{"compound": "Nd2VCrO6", "space_group": "P4/mmm", "system": "at 8 GPa", "method": "SevenNet-l3i5 (machine-learned potential)", "volume [Å³ per atom]": 11.5}
{"compound": "HfVN2", "space_group": "Pmmn", "method": "MACE-MPA-0 (machine-learned potential)", "volume [Å³ per atom]": 10.2}
{"compound": "SnCSe4", "space_group": "C2/m", "method": "DFT (PBEsol)", "volume [Å³ per atom]": 23.9}
{"compound": "Nb4V2C3N3", "space_group": "P3m1", "system": "+2% biaxial strain in the (11-20) plane", "method": "PET-OMat-S (machine-learned potential)", "volume [Å³ per atom]": 10.8}
{"compound": "SrCdZnAs2", "space_group": "P3m1", "method": "SevenNet-l3i5 (machine-learned potential)", "volume [Å³ per atom]": 25.0}
{"compound": "YTaO4", "space_group": "P-4m2", "expt.": "YTaO4 (P2/c): volume 12.22 Å³/atom (diffraction)", "method": "MACE-MPA-0 (machine-learned potential)", "volume [Å³ per atom]": 11.7}
{"compound": "TiTa3Ru4", "space_group": "Cmmm", "method": "PET-OMat-S (machine-learned potential)", "volume [Å³ per atom]": 15.6}
{"compound": "cubic GeTe", "expt.": "volume 27.16 Å³/atom (diffraction)", "method": "PET-OMAD-S (machine-learned potential)", "volume [Å³ per atom]": 25.7}
{"compound": "YNbO4", "space_group": "P21", "expt.": "YNbO4 (C2/c): volume 12.22 Å³/atom (diffraction)", "method": "MACE-MPA-0 (machine-learned potential)", "volume [Å³ per atom]": 12.5}
{"compound": "FeCo2Ni3", "space_group": "C2/m", "system": "at 20 GPa", "method": "PET-OMat-S (machine-learned potential)", "volume [Å³ per atom]": 9.9}
{"compound": "Co2Pd2SiGe", "space_group": "P3m1", "system": "-0.75% uniaxial strain along [0001]", "method": "PET-OMat-S (machine-learned potential)", "remark": "doubtful: it relaxed to a cell whose proportions differ from the given one's by over 8%", "volume [Å³ per atom]": 13.6}
{"compound": "wurtzite InN", "space_group": "P63mc", "system": "at 3 GPa", "expt.": "InN (P63mc) at ambient pressure: volume 15.39 Å³/atom (diffraction)", "method": "r2SCAN meta-GGA", "volume [Å³ per atom]": 15.3}
{"compound": "CoZrTa2O8", "space_group": "P2", "method": "PBE+U", "volume [Å³ per atom]": 12.0}
{"compound": "L12 TiCo3", "space_group": "Pm-3m", "expt.": "volume 11.80 Å³/atom (diffraction)", "method": "DFT (PBE)", "volume [Å³ per atom]": 11.8}
{"compound": "cubic SrHfO3", "space_group": "Pm-3m", "system": "-0.8% uniaxial strain along [110]", "method": "optB88-vdW", "volume [Å³ per atom]": 13.8}
{"compound": "SnSiGe2", "space_group": "Pmm2", "system": "at 2 GPa", "method": "GFN1-xTB (tight binding)", "volume [Å³ per atom]": 24.9}
{"compound": "Cu2ZnSnS3Se", "space_group": "P1", "system": "+2.4% uniaxial strain along [010]", "method": "r2SCAN meta-GGA", "volume [Å³ per atom]": 20.7}
{"compound": "GaAl3As3P", "space_group": "R3m", "method": "DFT (PBEsol)", "volume [Å³ per atom]": 22.2}
{"compound": "TaVC", "space_group": "P3m1", "method": "DFT (PBE)", "volume [Å³ per atom]": 12.6}
{"compound": "Mn2Fe2PdNi3", "space_group": "P4mm", "system": "+1.5% uniaxial strain along [001]", "method": "DFT (PBEsol)", "volume [Å³ per atom]": 11.9}
{"compound": "HfWN2", "space_group": "P-6m2", "method": "DFT (PBEsol)", "volume [Å³ per atom]": 10.6}
{"compound": "NaCl-type CaTe", "system": "-2% uniaxial strain along [001]", "expt.": "unstrained CaTe (Fm-3m): volume 31.93 Å³/atom (diffraction)", "method": "WC", "volume [Å³ per atom]": 30.7}
{"compound": "PbZnSeTe", "space_group": "R3m", "method": "DFT (PBE)", "volume [Å³ per atom]": 27.1}
{"compound": "Ag3Cu3In2", "space_group": "Pmm2", "method": "DFT (PBEsol)", "volume [Å³ per atom]": 16.5}